Computed values

a Pourbaix diagram (r2SCAN, with tabulated energies of ions and oxides) predicts that rhombohedral lanthanum cobaltite (pH: 7) has a share of its atoms other than O and H that dissolve or leave as gas at pH 7 and 1.23 V of 50 % and a volume of the solids with oxygen that it turns into at pH 7 and 1.23 V, over its own of 0.5.